Simulation summary

r2SCAN+D3(BJ) gives monoclinic PtS6Se2Sn3 (Cm, monoclinic) (at p = 3 GPa) a calculated direct gap Eg,dir of 1.032 eV.
r²SCAN gives SnGeBi2Te5 (R3m) (+1.5% shear strain between [1-100] and [0001]) (remark: doubtful: the k-points may have missed a band edge, or a crossing of bands) a calculated direct gap Eg,dir of 0.396 eV.
PBEsol+D3 gives trigonal Al2PSb (P3m1, trigonal) (-1.5% uniaxial strain parallel to [11-20]) a calculated direct gap Eg,dir of 0.254 eV.
HSE06 gives a two-dimensional crystal of InSe (in-plane strain: +4.8%, biaxial) a calculated direct gap Eg,dir of 1.457 eV.
HSE06@PBE predicts that trigonal AlGaN2 (P3m1, trigonal) (ε_biax = +1.2% in the (0001) plane) has a calculated direct gap Eg,dir of 3.758 eV.
As measured, Ba2BiO6Ta (R-3) has a band gap of 3.2 eV (film, 40 nm, optical absorption). HSE06 predicts that cubic double perovskite Ba2BiO6Ta has a calculated direct gap Eg,dir of 3.777 eV.
GW (G0W0 from PBE) gives NaPbI3 (Pm-3m) a calculated direct gap Eg,dir of 2.087 eV.
vdW-DF-cx gives rhombohedral AlO4ScZn (R3m, rhombohedral) (-3% biaxial strain in (0001), no Poisson relaxation) a calculated direct gap Eg,dir of 3.605 eV.
WC predicts that tetragonal CdK2Se4Si (I-4, tetragonal) (+0.5% uniaxial strain parallel to [110]) has a calculated direct gap Eg,dir of 1.919 eV.
HSE06@PBE gives AgCl6InRb2 double perovskite (same cell size and shape as Cs2AgInCl6) a calculated direct gap Eg,dir of 2.258 eV.
r2SCAN+D3(BJ) predicts that trigonal SSeTe2W2 (P3m1, trigonal) (+3% biaxial strain in (0001), no Poisson relaxation) has a calculated direct gap Eg,dir of 0.875 eV.
B3PW91 predicts that Ge4SSe2Te (Pm) (-2.25% uniaxial strain along [010], other dimensions held) has a calculated direct gap Eg,dir of 1.632 eV.
HSE06@PBE gives cubic SrF2 (Fm-3m) (+2% biaxial strain in the (110) plane) a calculated direct gap Eg,dir of 9.001 eV.
GGA-PBEsol gives a two-dimensional crystal of Pt4S7Se a calculated direct gap Eg,dir of 1.844 eV.
optB88-vdW gives YAlGa2N4 (I-4) (-0.8% uniaxial strain along [001]) a calculated direct gap Eg,dir of 2.525 eV.
HSE06 predicts that orthorhombic Li2O2Pt (Immm, orthorhombic) (same cell size and shape as Li2NiO2) has a calculated direct gap Eg,dir of 2.856 eV.
GGA-PBEsol predicts that monoclinic Cd4MgO8Zn3 (Pm, monoclinic) (-2.4% uniaxial strain parallel to [001]) has a calculated direct gap Eg,dir of 0.248 eV.
revTPSS predicts that a two-dimensional crystal of AgBr has a calculated direct gap Eg,dir of 1.964 eV.
As measured, La2O3 (C-form, Ia-3) has an optical gap of 5.6 eV (film, onset of strong absorption, UV absorption edge). HSE06@PBE predicts that A-type La2O3 (ε_biax = +3% in the (0001) plane) has a calculated direct gap Eg,dir of 5.821 eV.
Experiment gives MgO3Zn2 (alloy, P63mc) a band gap of 3.99 eV (film, optical transmission). GGA-PBE predicts that hexagonal MgO3Zn2 (P6_3mc, hexagonal) has a calculated direct gap Eg,dir of 1.407 eV.
In experiments on unstrained Cl6Cs2Sn (cubic vacancy-ordered perovskite, Fm-3m), the optical gap is 4.4 eV (powder, optical absorption). GGA-PBEsol gives vacancy-ordered double perovskite Cl6Cs2Sn (Fm-3m, cubic) (ε_biax = +0.75% in the (001) plane) a calculated direct gap Eg,dir of 2.587 eV.
Measurements on O2Zr (tetragonal, P42/nmc) find a smallest direct gap of 5.87 eV (film, nanostructure, 5 nm layers in Al2O3 nanolaminate, Al2O3 absorption subtracted, optical transmission and reflection). AM05 gives t-O2Zr a calculated direct gap Eg,dir of 4.040 eV.
PBEsol+SOC gives a two-dimensional crystal of Ge2S5SbSc a calculated direct gap Eg,dir of 0.707 eV.
SCAN predicts that SrI2 (Pnma) has a calculated direct gap Eg,dir of 4.275 eV.